Computed values

HSE06@PBE gives rock-salt lithium chloride [Fm-3m, No. 225] a computed band gap of 7.88 eV. As measured, it has a band gap of 9.4 eV (rock salt, mostly low-temperature values).

LDA (VWN) predicts that GaIn2N3 [I4/mmm, No. 139] has a computed band gap of 0.18 eV.

HSE06+D3(BJ) predicts that BAl3As4 [R3m] has a computed band gap of 1.09 eV.

PBEsol+D3 gives cesium silver antimony chloride double perovskite [Fm-3m, No. 225] a computed band gap of 1.19 eV.

DFT (PBE) predicts that alpha-lithium aluminate has a computed band gap of 6.15 eV.

HSE06@PBE predicts that c-boron arsenide (-2.25% [110] uniaxial strain, lateral dimensions fixed) has a computed band gap of 1.60 eV. Measurements on unstrained BAs (cubic (zinc blende), F-43m) find a band gap of 1.82 eV (single crystal, 300 K, UV-visible absorption).

GW (G0W0 from PBE) gives rock-salt barium selenide (-1% uniaxial strain parallel to [110]) a computed band gap of 3.06 eV. Experiment gives unstrained BaSe (NaCl structure, Fm-3m) a band gap of 3.42 eV (2 K, indirect, X-Gamma).

GW (G0W0 from PBE) predicts that HgCsF3 [Pm-3m, No. 221] (cell parameters taken from CsCdF3) has a computed band gap of 2.58 eV.

DFT (PBEsol) gives IrRu5 [P-6m2] a computed band gap of 0.00 eV.

WC gives atokite (SnPd3) a computed band gap of 0.00 eV.

GW (G0W0 from PBE) gives lithium zinc phosphide (LiZnP) [F-43m, No. 216] (-2.25% [111] uniaxial strain, lateral dimensions fixed) a computed band gap of 1.68 eV. Measurements on unstrained LiZnP (half-Heusler, F-43m) find a band gap of 2.04 eV.

DFT (r2SCAN) gives D022 vanadium trialuminide (at 12 gigapascals) a computed band gap of 0.00 eV.

DFT-LDA predicts that AlGaO3 [R3m, No. 160] (remark: doubtful: it relaxed to a cell whose proportions differ from the given one's by over 8%) has a computed band gap of 2.91 eV. Measurements on AlGaO3 (alloy, R-3c) find a band gap of 6.45 eV (film, XPS energy-loss onset).

GW (G0W0 from PBE) predicts that half-Heusler hafnium nickel tin [F-43m, No. 216] has a computed band gap of 0.96 eV. In experiments on it, the band gap is 0.49 eV (roughly, above 200 K, from the activation of conduction, on a single crystal).

DFT (PBEsol) gives Ti2HfN3 [P-3m1, No. 164] (cell parameters taken from HfZr2N3) a computed band gap of 0.00 eV.

PBEsol0 gives rock-salt calcium telluride a computed band gap of 2.86 eV. In the lab, it shows an optical gap of 4.1 eV.